Computed values

Ca3AuSn3 [C2/m] / r2SCAN / magnetic moment: 0.00 μB/atom
Li2MnSnSe4 [I-4] / r2SCAN / lowest optical vibration at Γ: 65 cm⁻¹
cubic Tl3O4 [Fd-3m] / r2SCAN / volume: 16.1 Å³/atom
(0 0 1)-oriented orthorhombic Ti3Zn2Ga surface [Cmmm] / r2SCAN / surface energy: 2.12 J/m2
zinc-blende gallium phosphide / derived from AMSET without the carriers' screening of phonons (r²SCAN's bands fitted to HSE06's, with spin-orbit coupling), and from the phonons' Boltzmann equation (r²SCAN+rVV10) / peak figure of merit with holes at 600 K for the lattice scaled from 300 K: 0.062
K2MnCr2S6 [C2/m], (130) surface / r2SCAN / surface energy: 0.54 J/m2
β-lithium phosphate [Pmn21] / MPB, on r²SCAN with the gap of HSE06 / least pitch of two waveguides at 1550 nm: 6367 nm
orthorhombic K2ZnSe2 [Ibam] / r²SCAN's bands fitted to HSE06's (with spin-orbit coupling) / band gap of the bands used, in HSE06 with spin-orbit coupling: 3.18 eV
monoclinic MgInF5 [C2/c] / r2SCAN / lattice thermal conductivity in its best direction at 300 K by the Boltzmann equation in r2SCAN: 4.37 W/(m K)
tetragonal Zn2GeS4 [I-42m], temperature: 300 / HSE06 / lattice thermal conductivity in its best direction at 300 K by the Boltzmann equation in HSE06: 17.05 W/(m K) / mean lattice thermal conductivity with one isotope of each element at 300 K by the Boltzmann equation in HSE06: 13.25 W/(m K) / share of the heat-carrying phonons' scattering that is by four-phonon collisions at 300 K by the Boltzmann equation in HSE06: 10.4 % / free path beyond which half of the heat is carried at 300 K by the Boltzmann equation in HSE06: 167.5 nm / lattice thermal conductivity along a at 300 K by the Boltzmann equation in HSE06: 10.49 W/(m K) / lattice thermal conductivity along b at 300 K by the Boltzmann equation in HSE06: 10.49 W/(m K)
MgHgSe2 [I-42d], temperature: 300, grain: 20 / r2SCAN / lattice thermal conductivity along c at 300 K by the Boltzmann equation in r2SCAN: 0.78 W/(m K)
LiAlGeTe4 [I-4] / HSE06 / calculated band gap: 1.36 eV
orthorhombic magnesium germanium nitride [Pna21] / ensemble Monte Carlo (on r²SCAN's valleys corrected by HSE06) / fall of the electrons' velocity between the field of its maximum and twice that field: 37 % / maximum drift velocity of electrons: 2.73 10⁷ cm/s / field at which electrons reach 90% of their maximum velocity: 210 kV/cm / electron mobility along the field by Monte Carlo: 1000 cm²/(V s) / field at the electrons' peak velocity: 300 kV/cm / mean energy of electrons at 300 kV/cm: 0.447 eV
Y4Au3Ge [Amm2] / r2SCAN / magnetic moment: 0.00 μB/atom
tetragonal Ni5Ge [P4/mmm] / r2SCAN / density: 9.30 g/cm³ / energy above competing phases: 29 meV/atom / cohesive energy: 4.66 eV/atom / states at Fermi level: 0.93 per eV per atom
Ruddlesden–Popper Ba3Sn2O7 / strained cells' levels (r²SCAN, without spin-orbit coupling) / electrons' deformation potential: 7.0 eV
(1 1 0)-oriented monoclinic silver bismuth tungstate surface [C2/m] / r2SCAN / ionization potential: 6.62 eV
NaCuZrS3 [Cmcm], (130) surface / r2SCAN / surface energy: 0.49 J/m2
tetragonal MgTi4N5 [I4/m] / linear response in r²SCAN / electron-phonon coupling λ in r2SCAN: 0.49
hexagonal ZrTi2 [P6/mmm] / r2SCAN / formation energy: 0.03 eV/atom
orthorhombic Na4AgF5 [Immm] / r2SCAN / volume: 12.8 Å³/atom
KLaTe2 [R-3m] / r2SCAN / density: 4.58 g/cm³ / energy above competing phases: -110 meV/atom / cohesive energy: 4.10 eV/atom
Ag2ZnSiSe2S2 [C2] / HSE06 / calculated least direct gap: 1.99 eV
B2 MnZn / r2SCAN / volume: 14.1 Å³/atom [lab value: volume 14.47 Å³/atom (diffraction)]